Calculated properties

Formula	Symmetry	System	Method	Remark	Result	experiment
Ir2S3 (iridium sulfide)	Pbcn	Pb_Ir center, 1 in 16	GGA-PBEsol	-	calculated widest DOS gap near the Fermi level EF 0.551 eV; calculated HOMO-LUMO gap 0.000 eV	-
Zn2BiVO6 (zinc bismuth vanadium oxide)	P-1	Ti_Bi center, 1 in 4	HISS	-	calculated widest DOS gap near the Fermi level EF 3.535 eV; calculated HOMO-LUMO gap 3.535 eV; total spin magnetic moment of the cell 1 μB; maximum site-projected spin moment 0.783 μB	undoped Zn2BiVO6 (P-1): band gap = 2.4 eV (powder, diffuse reflectance)
chalcopyrite InCuTe2	-	Se_Cu center, 1 in 8	HSE	-	calculated widest DOS gap near the Fermi level EF 1.093 eV; calculated HOMO-LUMO gap 0.000 eV	undoped InCuTe2 (I-42d): band gap = 0.95 eV
chalcopyrite GaCuTe2	-	-	WC	-	calculated widest DOS gap near the Fermi level EF 0.283 eV; calculated HOMO-LUMO gap 0.283 eV	band gap = 1.23 eV (chalcopyrite)
CaSrNI	P-6m2	V_N[0] center, 32-atom cell	HSE	doubtful	calculated widest DOS gap near the Fermi level EF 1.159 eV; total spin magnetic moment of the cell 0.500 μB; maximum site-projected spin moment 0.026 μB	-
chalcostibite CuSbS2	-	-	HSE	-	calculated widest DOS gap near the Fermi level EF 1.601 eV; calculated HOMO-LUMO gap 1.601 eV	optical gap = 1.5 eV (surface oxidised to antimony oxide, optical measurements)
ReCs2FBr5	I4mm	-	HSE12	not the ground state	calculated widest DOS gap near the Fermi level EF 3.205 eV; calculated HOMO-LUMO gap 3.205 eV; maximum site-projected spin moment 2.732 μB	-
Sc2In3AlN6 (scandium indium aluminum nitride)	P2/m	-	WC	-	calculated widest DOS gap near the Fermi level EF 0.870 eV; calculated HOMO-LUMO gap 0.870 eV	-